DFT results

At the rVV10 level, Sn5Ge3O8 in Imm2 (+2.25% isotropic strain within the (001) plane) shows a calculated band gap of 0.9 eV. At the HSE06@PBE level, Al2AsSb in R3m shows a calculated band gap of 1.0 eV. According to HSE03, a sheet of Ge4S5Te2Se has a calculated band gap of 0.0 eV. According to GW (G0W0 from PBE), In2PAs in P-4m2 has a calculated band gap of 0.8 eV. At the r²SCAN level, Ga6AlSb7 in R3 shows a calculated band gap of 0.3 eV. At the PBEsol level, a freestanding sheet of NbSSe (biaxial in-plane strain ε = -1%) shows a calculated band gap of 0.0 eV. At the HSE06@PBE level, cubic BaSnO3 in Pm-3m shows a calculated band gap of 2.0 eV. Experiment gives it a band gap of 3.1 eV (perovskite). According to r²SCAN, a freestanding sheet of CdSn3O4 has a calculated band gap of 1.9 eV. At the PBE level, Ni3Cu3Sn2 in Pm (+3% equibiaxial strain in (001), other strain components zero) shows a calculated band gap of 0.0 eV. According to PBEsol0, SnO2 in P3121 (5 GPa) has a calculated band gap of 3.6 eV. Experimentally, SnO2 (rutile, P42/mnm) at ambient pressure has a band gap of 3.7 eV. According to HSE06@PBE, MgCdHg2Te4 in Pmm2 has a calculated band gap of 1.0 eV. According to HSE06, half-Heusler LuNiBi in F-43m (-1.5% biaxial strain in the (001) plane, other dimensions held) has a calculated band gap of 0.2 eV. At the PBEsol level, W2MoCo in Fm-3m shows a calculated band gap of 0.0 eV. According to HSE06@PBE, LiInO2 in R-3m (uniaxial strain ∥ [0001]: -0.75%) has a calculated band gap of 3.9 eV. When LiInO2 (I41/amd) is measured, the optical gap is 4.0 eV (from a Tauc plot, at an unstated temperature, by diffuse reflectance, on a powder). At the HSE06@PBE level, SnSiO4 in P2 (-1% isotropic strain within the (001) plane) shows a calculated band gap of 4.4 eV. According to HSE06, GeSnO4 in F-43m has a calculated band gap of 3.9 eV. At the PBEsol level, Y2ReO5 in P4/n shows a calculated band gap of 0.8 eV. At the PBEsol level, Co4Pt3Pd in Pmmm (at 12 GPa) shows a calculated band gap of 0.0 eV. According to B3LYP, β-Si3N4 in P63/m (relaxed from P63/m) has a calculated band gap of 6.3 eV. As measured, Si3N4 (amorphous) has a band gap of 5.0 eV (approximate value). At the r²SCAN+rVV10 level, Tl2ClBr in P4/mmm shows a calculated band gap of 2.2 eV. According to GW (G0W0 from PBEsol), anatase TiO2 in I41/amd has a calculated band gap of 3.7 eV. As measured, it has a band gap of 3.2 eV (anatase, bulk value). At the GW (G0W0 from PBE) level, BaSrOTe in P4/mmm shows a calculated band gap of 2.1 eV. According to PBE0@PBE, ZrSi2N4 in Pm (fixed GeSi2N4 cell) has a calculated band gap of 3.5 eV. According to r²SCAN, ErSi2 in P6/mmm (-3% biaxial strain in the (0001) plane, other dimensions held) has a calculated band gap of 0.0 eV. At the HSEsol level, Sb2Te3 in R-3m (+1% isotropic strain within the (0001) plane) (remark: doubtful: the step to a band edge, which was taken from another method's bands, may not hold here) shows a calculated band gap of 0.0 eV. In the lab, unstrained Sb2Te3 (R-3m) shows a band gap of 0.3 eV (300 K). According to HSE06, SiGe in P-3m1 (+1.5% biaxial strain in the (0001) plane) has a calculated band gap of 0.6 eV. Experimentally, Si0.5Ge0.5 (alloy, amorphous) has an optical gap of 1.43 eV (film, hydrogenated a-Si,Ge:H, about 50 at.% Ge, magnetron sputtered, Tauc plot). At the optB88-vdW level, HfMoPb2S4 in P-6m2 (+4.5% uniaxial strain along [1-100]) shows a calculated band gap of 0.0 eV. At the PBEsol level, GaSc3O6 in R3 (+1% isotropic strain within the (0001) plane) shows a calculated band gap of 4.2 eV. At the r²SCAN0 level, MgSnTa2O8 in Amm2 (-1% isotropic strain within the (010) plane) shows a calculated band gap of 4.6 eV. At the HSE06 level, SnPtS2Se2 in Pm (4 GPa) (remark: doubtful: the step to a band edge, which was taken from another method's bands, may not hold here) shows a calculated band gap of 0.4 eV. According to PBE, YAl5N6 in P3m1 (+4.5% isotropic strain within the (11-20) plane) has a calculated band gap of 2.4 eV. At the HSE06 level, Sc5AlIn2N8 in P2 shows a calculated band gap of 2.5 eV.